Simulation summary

1. W3TaSe8 (P-6m2, #187), biaxially strained by -1.6% in the (0001) plane: LDA electronic DOS in a window of about ±0.4 eV centered on the Fermi energy 0.230 states/eV per atom
2. WSe3 (C2/m, #12): PET-MAD-S 1.6 (machine-learned potential) (remark: doubtful) maximum phonon frequency at Γ (simulation cell) 305.0 cm-1
3. C5H4N2O2 (P2_1/m, #11), pressure: 1 GPa: DD-r2SCANH calculated lowest direct band-gap energy E_dir 6.094 eV
4. MnCs2F2Cl4 (I4/mmm, #139): HSE06 calculated band gap 2.00 eV
5. RhRb5TeO2 (P4/mmm, #123): LDA cell volume per atom 31.0 Å³ per atom
6. CuLa2O4 (Cmce, #64): PBEsol+DMFT largest long-lived d-shell local moment in the paramagnetic state 0.794 Bohr magnetons, max. d-shell μ_inst 0.919 Bohr magnetons
7. C4H5NO4S (P-1, #2), biaxially strained by +1% in the (100) plane: PET-MAD-S 1.6+D3(BJ) (machine-learned potential) energy difference ΔE with respect to the unstrained lattice 0.117 meV per atom, average in-plane stress (tensile positive) 0.187 GPa
8. Ni6CrY (P4/mmm, #123): r²SCAN E_form -0.03 eV per atom
9. WIr2Co (I4/mmm), spins parallel: PBEsol magnetic moment 0.35 μB/atom
10. AsSe (P2_1/c, #14), pressure: 6 GPa: PET-OMAD-S+D3(BJ) (machine-learned potential) cell volume per atom 19.6 Å³ per atom [experiment: AsSe (P21/c) at ambient pressure: volume = 26.61 Å³/atom (diffraction)]
11. C10H8N2O2S (P-1, #2): HSE06+D3(BJ) CBM effective mass 2.28 m₀
12. Ti5Ta (P-62m), +2.4% uniaxial strain along [0001], other dimensions held: PBEsol calculated band gap 0.00 eV
13. Sc5As4Se (I4/m): SOGGA electronic DOS in a window of about ±0.2 eV centered on the Fermi energy 0.219 states/eV per atom
14. PtZrGe (Pnma, #62), biaxially strained by +1% in the (001) plane: LAK electronic DOS in a window of about ±0.4 eV centered on the Fermi energy 0.236 states/eV per atom
15. monoclinic Cu2GeS3: HSE06 calculated lowest direct band-gap energy E_dir 1.433 eV [experiment: band gap = 1.59 eV (exciton photoluminescence)]
16. WGe2 (I4/mmm): SCAN electronic DOS in a window of about ±0.2 eV centered on the Fermi energy 0.208 states/eV per atom, average Fermi velocity 4.626 10⁵ m/s